compound, space group, system, functional, remark, result, lab value
wurtzite cadmium sulfide, -, geometry: r2SCAN-rVV10, r2SCAN, "of the electrons alone, at long wavelengths", refractive index 2.32; linear birefringence 0.0143, "refractive index = 2.5 (greenockite), size of the birefringence = 0.023 (hexagonal, at 589 nm)"
huntite-type gadolinium iron borate, -, based on the r²SCAN + U crystal structure, r2SCAN0, -, calculated band gap 5.2 eV, -
lithium oxide, "Fm3̄m, No. 225", geometry optimized with r2SCAN, mBJ, -, calculated band gap 7.8 eV, band gap = 8.0 eV
chromium(II) fluoride, "P2₁/c, No. 14", -, BEEF-vdW, -, lattice parameter along the a axis 3.663 Å; b lattice parameter 4.798 Å; lattice constant c 5.605 Å; lattice parameter β 120.17 degrees, "a = 3.513, b = 4.713, c = 5.565 Å (293 K, powder XRD, on the paper's own axes)"